r2SCAN gives Ti2CrGa5 intermetallic (P4/mmm) a density of 6.86 g/cm³, an energy above competing phases of 43 meV/atom, a cohesive energy of 3.73 eV/atom and a states at Fermi level of 0.46 per eV per atom.
r2SCAN+U gives Ni2TiSiO6 (P6322) an energy of formation of -2.2 eV per atom.
r2SCAN predicts that K8Pb2O7(O2) (P1) has a volume of 21 Å³ per atom.
AFQMC on cohesion (with the RPA's size correction) predicts that silver scandium sulfide (AgScS2) (C2) has a cohesive energy by AFQMC of 4.62 eV per atom and a share of the cohesive energy that comes from correlation of 37 %.
HSE06 gives zinc platinum oxide (ZnPt3O4) (Cmmm) a theoretical band gap of 0.6 eV.
r2SCAN+U+rVV10 gives mercury manganese uranium oxide (HgMn2UO6) (R3) a net moment of 0.0 μB per atom.
r2SCAN predicts that copper hafnium oxide (Cu2HfO3) (C2) has a volume of 12 Å³ per atom.
r2SCAN+rVV10 gives ordered Ge0.5Si0.5Se2 (I222) an energy of formation of -0.4 eV per atom.
r2SCANh predicts that sodium vanadium oxide (Na7VO6) (P213) has a net moment of 0.0 μB per atom.
r2SCAN+rVV10 gives gallium chromium telluride (Ga3CrTe6) (R-3m) a density of 5.99 g/cm³, an energy above competing phases of 112 meV/atom, a cohesive energy of 3.08 eV/atom and a states at Fermi level of 0.48 per eV per atom.
r2SCAN+U gives copper nickel oxide (Cu2NiO3) (C2) a density of 6.67 g/cm³ and an energy above competing phases of 47 meV/atom.
r2SCAN gives RhPtZn2 intermetallic (Fm-3m) an energy of formation of -0.6 eV per atom.
r2SCAN gives Na2CoAlO4 (Pc) an energy of formation of -2.1 eV per atom.
r2SCAN predicts that lanthanum niobium oxide (La2NbO5) (C2/m) has a density of 5.99 g/cm³, an energy above competing phases of 41 meV/atom and a cohesive energy of 6.99 eV/atom.
HSE06 gives K3LiGe2Si2 (Pnma) a theoretical least direct gap of 1.95 eV and a theoretical band gap with spin-orbit coupling of 1.95 eV.
r2SCAN gives indium hafnium nitride (InHf3N5) (P-1) a theoretical band gap of 1.4 eV.
r2SCAN+rVV10 gives titanium tin arsenide (TiSn2As4) (P3m1) (remark: the magnetic order is undecided) a largest atomic moment of 0.32 μB, a magnetisation of 0.00 T, a size of the spin polarisation at Fermi level of 0.00 % and a lead of parallel spins over the best other order of -1 meV per magnetic atom.
PET-MAD, harmonic, on a structure that the potential relaxed and DFT didn't predicts that LaPtPO (P4/nmm) has a lowest optical phonon at Γ (negative if imaginary) by a learned potential of 14 cm⁻¹, a highest phonon at Γ without the LO shift by a learned potential of 416 cm⁻¹, a lowest phonon among the waves that double the cell (negative if imaginary) by a learned potential of -16 cm⁻¹, a most imaginary phonon (negative, or 0 if there is none) by a learned potential of -16 cm⁻¹ and a top of the phonon spectrum by a learned potential of 489 cm⁻¹.
r2SCAN predicts that CsSiNH4F14 (P1) has a theoretical band gap of 4.9 eV.
r2SCAN gives NbFe6Ga3Al2 intermetallic (P2/m) a density of 7.27 g/cm³, an energy above competing phases of 138 meV/atom, a cohesive energy of 4.28 eV/atom and a states at Fermi level of 0.44 per eV per atom.
r2SCAN gives yttrium nickel nitride (Y3Ni6N) (Pmn21) a density of 6.85 g/cm³, an energy above competing phases of 89 meV/atom, a cohesive energy of 5.09 eV/atom and a states at Fermi level of 0.61 per eV per atom.
r2SCAN predicts that GaWN3 (Pmn21) has a density of 9.36 g/cm³ and a cohesive energy of 5.28 eV/atom.
r2SCAN+rVV10 gives Ti2RuO7 (Cm) (remark: the magnetic order is undecided) a largest atomic moment of 1.01 μB, a magnetisation of 0.15 T and a size of the spin polarisation at Fermi level of 64 %.
r2SCAN+U gives nickel vanadium fluoride (NiVF4) (Cmmm) a theoretical band gap of 1.3 eV.
r2SCAN predicts that ScIn2N3 (I4/mmm) has a theoretical band gap of 1.1 eV.
r2SCAN predicts that vanadium palladium antimonide (VPd6Sb) (Fm-3m) has an energy of formation of -0.3 eV per atom.
r2SCAN+DMFT at 600 K with a fixed double counting, paramagnetic predicts that Ti4MnGaAl2 intermetallic (P4/mmm) (double counting: fixed, bands: r2scan, kelvin: 600) has a paramagnet's gap by DMFT of 0.0 eV, a paramagnet's largest lasting local moment along one axis by DMFT of 1.19 μB and a largest instantaneous local moment along one axis by DMFT of 2.23 μB.
When LiGaS2 (orthorhombic Pna21) is measured, the band gap is 4.15 eV (single crystal, optical absorption). r2SCANh gives lithium gallium sulfide (LiGaS2) (I-42d) a theoretical band gap of 3.5 eV.
r2SCAN+rVV10 predicts that Cd4AsPI2 (I-42m) has a net moment of 0.0 μB per atom.
r2SCAN+rVV10 gives titanium nickel arsenide (Ti3Ni4As4) (Pm) a volume of 14 Å³ per atom.
r2SCAN predicts that V4MnNi10 intermetallic (Immm) has a shear modulus of 92 GPa and a Young's modulus of 241 GPa.
r2SCAN+rVV10 predicts that NiAs-type RhBi (P63/mmc) has a shear modulus of 48 GPa and a Young's modulus of 128 GPa.